Computed values

When calcium iodate (Ca(IO$_{3}$)$_{2}$) (P2$_{1}$) is calculated with r2SCAN meta-GGA (remark: without LO-TO splitting), the highest phonon wavenumber at q = 0 (without LO–TO splitting) is 847 1/cm. When Y$_{2}$ZrO$_{5}$ (P2$_{1}$/c) is calculated with r2SCAN meta-GGA (remark: without LO-TO splitting), the highest phonon wavenumber at q = 0 (without LO–TO splitting) is 741 1/cm. When LiF (I41md) is calculated with r2SCAN+rVV10 (remark: without LO-TO splitting), the highest phonon wavenumber at q = 0 (without LO–TO splitting) is 672 1/cm. In experiments on LiF (Fm-3m), the highest zone-centre phonon is 305.2 cm⁻¹. We ran r2SCAN meta-GGA on NaLaO2 (R-3m) (remark: without LO-TO splitting) and found that its highest phonon wavenumber at q = 0 (without LO–TO splitting) is 425 1/cm. We ran r2SCAN meta-GGA on K$_{2}$PtSe$_{2}$ (Immm) (remark: without LO-TO splitting) and found that its highest phonon wavenumber at q = 0 (without LO–TO splitting) is 215 1/cm. When CsZnScS$_{3}$ (Cmcm) is calculated with r2SCAN+rVV10 (remark: without LO-TO splitting), the highest phonon wavenumber at q = 0 (without LO–TO splitting) is 349 1/cm. We ran r2SCAN+rVV10 on NaAs$_{4}$O$_{6}$Br (P$\bar{3}$1m) (remark: without LO-TO splitting) and found that its highest phonon wavenumber at q = 0 (without LO–TO splitting) is 781 1/cm. When LiSrAlH6 (F-43m) is calculated with r2SCAN meta-GGA (remark: without LO-TO splitting), the highest phonon wavenumber at q = 0 (without LO–TO splitting) is 1667 1/cm. We ran r2SCAN meta-GGA on Lu(BF$_{4}$)F$_{2}$ (P$\bar{4}$2m) (remark: without LO-TO splitting) and found that its highest phonon wavenumber at q = 0 (without LO–TO splitting) is 1142 1/cm. When Rb2Sr2W3O12 (C2) is calculated with r2SCAN meta-GGA (remark: without LO-TO splitting), the highest phonon wavenumber at q = 0 (without LO–TO splitting) is 945 1/cm. When magnesium fluorosilicate (MgSiF$_{6}$) (R$\bar{3}$) is calculated with r2SCAN meta-GGA (remark: without LO-TO splitting), the highest phonon wavenumber at q = 0 (without LO–TO splitting) is 728 1/cm. When La$_{2}$SiCl$_{2}$ (R$\bar{3}$m) is calculated with r2SCAN+D4 (remark: without LO-TO splitting), the highest phonon wavenumber at q = 0 (without LO–TO splitting) is 295 1/cm. When K$_{2}$ZrAs$_{2}$O$_{6}$ (R$\bar{3}$m) is calculated with HSE06 hybrid DFT (remark: without LO-TO splitting), the highest phonon wavenumber at q = 0 (without LO–TO splitting) is 784 1/cm. When Cs$_{2}$Na$_{3}$(CN$_{2}$)$_{2}$(N$_{3}$) (P1) is calculated with r2SCAN meta-GGA (remark: without LO-TO splitting), the highest phonon wavenumber at q = 0 (without LO–TO splitting) is 2134 1/cm. When PbCdS$_{2}$ (R$\bar{3}$m) is calculated with DFT (PBEsol) (remark: without LO-TO splitting), the highest phonon wavenumber at q = 0 (without LO–TO splitting) is 251 1/cm. When BaZrGe3O9 (P-6c2) is calculated with r2SCAN meta-GGA (remark: without LO-TO splitting), the highest phonon wavenumber at q = 0 (without LO–TO splitting) is 922 1/cm. In experiments on it, the highest zone-centre phonon is 908 cm⁻¹ (powder, Raman). When lead(II) sulfide (PbS) (Cmcm) is calculated with r2SCAN meta-GGA (remark: without LO-TO splitting), the highest phonon wavenumber at q = 0 (without LO–TO splitting) is 216 1/cm. Experimentally, PbS (Fm-3m) has a highest zone-centre phonon of 65.04 cm⁻¹ (300 K, zone-centre TO phonon). When RaHfSeS$_{2}$ (Ima2) is calculated with r2SCAN+rVV10 (remark: without LO-TO splitting), the highest phonon wavenumber at q = 0 (without LO–TO splitting) is 410 1/cm. We ran r2SCAN+D4 on high-temperature monoclinic bismuth phosphate (remark: without LO-TO splitting) and found that its highest phonon wavenumber at q = 0 (without LO–TO splitting) is 1070 1/cm. Measurements on BiPO4 (P21/c) find a highest zone-centre phonon of 1076 cm⁻¹ (FTIR of powder). When Na$_{2}$TiSi$_{4}$O$_{11}$ (I4) is calculated with r2SCAN meta-GGA (remark: without LO-TO splitting), the highest phonon wavenumber at q = 0 (without LO–TO splitting) is 1128 1/cm. We ran r2SCAN+rVV10 on Pb$_{3}$Bi$_{2}$Se$_{6}$ (R$\bar{3}$m) (remark: without LO-TO splitting) and found that its highest phonon wavenumber at q = 0 (without LO–TO splitting) is 171 1/cm. When Ho2MgTiO6 (P21/m) is calculated with DFT (PBEsol) (remark: without LO-TO splitting), the highest phonon wavenumber at q = 0 (without LO–TO splitting) is 709 1/cm. When Pr$_{4}$O$_{5}$Se (Pm) is calculated with r2SCAN meta-GGA (remark: without LO-TO splitting), the highest phonon wavenumber at q = 0 (without LO–TO splitting) is 521 1/cm. We ran r2SCAN+rVV10 on tungsten oxytetrabromide (WOBr$_{4}$) (I4) (remark: without LO-TO splitting) and found that its highest phonon wavenumber at q = 0 (without LO–TO splitting) is 734 1/cm.